{"compound": "Nb1 Si8 Ta1 Ti2", "space_group": "Cm", "method": "GGA-PBEsol", "cell length a [Å]": 7.051, "unit-cell parameter b [Å]": 7.161, "c [Å]": 7.001, "volumetric mass density [g/cm³]": 5.770, "average nearest-neighbor distance [Å]": 2.503, "interaxial angle β in the conventional cell [degrees]": 104.6}
{"compound": "Cl9 In5", "space_group": "R3̄c", "system": "at 3 GPa", "method": "GGA-PBEsol", "cell length a [Å]": 11.84, "c [Å]": 16.43, "volumetric mass density [g/cm³]": 4.460, "average nearest-neighbor distance [Å]": 2.631, "shortest In–neighbor distance in the first coordination shell [Å]": 2.406, "maximum first-shell bond length around indium [Å]": 3.316, "experiment": "Cl9 In5 (R-3c) at ambient pressure: a = 12.343, c = 17.831 Å (diffraction)"}